First-principles data

DFT-PBE predicts that ordered K3Ta0.5Nb0.5S8 (space group C2) has a mean distance from the S site to its first shell of neighbours of 2.088 Å.
PET-OMAD-S (machine-learned potential) predicts that In3P2As (space group I-4m2) has an elastic constant C44 of 39.20 GPa, a Poisson's ratio (Hill average) of 0.295, a Vickers hardness (empirical estimate) of 4.397 GPa, a longitudinal speed of sound in a polycrystal of 4.450 km/s, a transverse speed of sound in a polycrystal of 2.399 km/s and an elastic Debye temperature of 268.0 K.
CHGNet 0.3.0 (machine-learned potential) predicts that Pd (palladium) has a longitudinal speed of sound in a polycrystal of 4.203 km/s, a transverse speed of sound in a polycrystal of 1.637 km/s and an elastic Debye temperature of 221.8 K. Experiment gives it a longitudinal speed of sound of 4.68 km/s (polycrystal), a transverse speed of sound of 2.005 km/s (cubic, 0 K) and a Debye temperature of 275 K (fcc, 298 K, calorimetric).
mBJ gives SrCaZr2O6 (space group P4/mmm) a theoretical smallest direct gap of 4.718 eV.
DFT-PBEsol gives Pb2ZrSnO6 (lead zirconium tin oxide) (space group Fm-3m) (at p = 5 GPa) a lattice constant a of 8.120 Å, a density of 8.937 g/cm³, a mean distance to the nearest neighbour of 2.191 Å, a shortest distance from Sn to its first shell of neighbours of 2.018 Å, a longest distance from Sn to its first shell of neighbours of 2.018 Å and a change in volume of -2.742 %.
DFT-PBEsol predicts that ordered Ga1.5Al0.5O3 (space group Cm) (+3% strain applied along the [001] axis) has a longest distance from Ga to its first shell of neighbours of 2.109 Å and a mean transverse strain of -1.014 %.
DFT (r2SCAN) predicts that Sr4CuCoN4 (strontium copper cobalt nitride) (space group C2/m) (+1% (001) biaxial strain) has an energy relative to the unstrained cell of 1.486 meV/atom and a mean in-plane stress, positive in tension of 1.413 GPa.
DFT-PBE predicts that Mn3Ni3Sn2 intermetallic (space group Pm) (-1.2% strain applied along the [100] axis) has a longest distance from Mn to its first shell of neighbours of 2.965 Å and a mean transverse strain of 0.351 %.
DFT (LDA) gives ScTe (scandium monotelluride) (space group P6_3/mmc) (+3% strain applied along the [0001] axis) (remark: doubtful: the average over energy may be far from the value at the Fermi level itself, and can even change the other way) a density of states within about 0.2 eV of the Fermi level of 0.564 states/eV per atom.
DFT (r2SCAN) gives Mg2Cu intermetallic (space group Fddd) (+2% strain applied along the [010] axis) a volume of 17.9 Å³/atom. In experiments on unstrained Mg2Cu (Fddd), the volume is 18.22 Å³/atom (diffraction).
DFT-PBEsol predicts that Ba2AlTaO6 (barium aluminum tantalate) (space group P4/mmm) (-1% (001) biaxial strain) has a strain normal to the (001) plane of 0.938 %.
DFT (LDA) predicts that Ni6In2BiSb (nickel indium bismuth antimonide) (space group Pmm2) (+1% (100) biaxial strain) has a density of states within about 0.2 eV of the Fermi level of 0.605 states/eV per atom.
optB86b-vdW predicts that GeSi2N4 (space group Imma) (+0.8% (001) biaxial strain) has a theoretical smallest direct gap of 1.835 eV.
DFT-PBEsol predicts that Fe3Ni3O8 (iron nickel oxide) (space group Imm2) (remark: doubtful) has a density of states within about 0.4 eV of the Fermi level of 0.577 states/eV per atom, a spin polarisation near the Fermi level of -85.85 % and a largest spin moment on one atom of 3.120 μB.
DFT-PBEsol predicts that an isolated sheet of GeS (germanium(II) sulfide) has a mean in-plane Young's modulus of the sheet of 34.10 N/m.
DFT-PBEsol gives Na3LiCl3I (space group R3m) (+1% biaxial strain in the (0001) plane) a lattice constant a of 4.060 Å, a lattice constant c of 39.32 Å, a density of 2.744 g/cm³, a mean distance to the nearest neighbour of 2.817 Å, a shortest distance from I to its first shell of neighbours of 3.104 Å and a longest distance from I to its first shell of neighbours of 3.104 Å.
HSE06@PBE gives Sn3BrI5 (space group P3m1) a theoretical band gap of 2.19 eV.
PBE+D3(BJ) predicts that Ca2NCl (space group R-3m) (-3% uniaxial strain along [0001]) has a volume of 18.3 Å³/atom.
DFT-PBE predicts that TiMoN (space group I-4m2) (-1.6% biaxial strain in the (001) plane) has a density of states within about 0.2 eV of the Fermi level of 0.598 states/eV per atom, an energy relative to the unstrained cell of 9.186 meV/atom and a mean in-plane stress, positive in tension of -7.391 GPa.
HSE06@PBE predicts that ordered K0.5Li0.5TaO3 (space group Amm2) has a theoretical band gap of 4.25 eV.
DFT-PBE gives CaCu5-type SrCu5 (space group P6/mmm) (remark: doubtful) a density of states at the Fermi level of 0.500 states/eV per atom.
DFT-PBEsol predicts that SrAsNO2 (space group P4/mmm) has a density of 6.040 g/cm³, a mean distance to the nearest neighbour of 2.071 Å, a lattice constant a of 3.921 Å, a lattice constant c of 3.729 Å and a mean distance from the As site to its 6 nearest neighbours of 1.929 Å.
PET-OMat-S (machine-learned potential) gives W3Co3SnGeSi2 (space group Pm) a formation energy of 0.01 eV/atom.
DFT-PBEsol gives Li2NbVF6 (lithium niobium vanadium fluoride) (space group R3) (remark: doubtful) a volume of 10.2 Å³/atom.
hybrid DFT (HSE06) predicts that a sheet of WS2 (+2% biaxial strain in its plane) has a theoretical smallest direct gap of 2.006 eV.
DFT-PBE gives ordered Ba0.5Sr0.5TiO3 (space group Fm-3m) (under +2.25% shear between [001] and [110]) a hole mass (harmonic mean over directions) of 1.163 m_e, an energy relative to the unstrained cell of 2.313 meV/atom and a shear stress of 2.604 GPa.
DFT (r2SCAN) predicts that TaWTe8 (tantalum tungsten telluride) (space group P422) has a density of states within about 0.2 eV of the Fermi level of 0.301 states/eV per atom.
vdW-DF-C09 gives ordered Mg2Sn0.5Si0.5O4 (space group F-43m) (-2.4% (001) biaxial strain) a mean electron effective mass of 0.33 m_e.
DFT-PBE gives MnTe2 (manganese ditelluride) (space group Fd-3m) a formation energy of -0.22 eV/atom. When MnTe2 (Pa-3) is measured, the formation enthalpy is -125.6 kJ/mol, or -0.4339 eV/atom.
PBE+D3(BJ) gives Li2CuF4 (lithium copper fluoride) (space group P2_1/c) a volume of 9.9 Å³/atom.
DFT-PBEsol predicts that simple cubic elemental bismuth (remark: doubtful) has a mean Fermi velocity of 16.13 10⁵ m/s.
DFT-PBE predicts that Hf2GeSiO8 (space group I-4) (remark: doubtful) has a hole mass (harmonic mean over directions) of 1.462 m_e.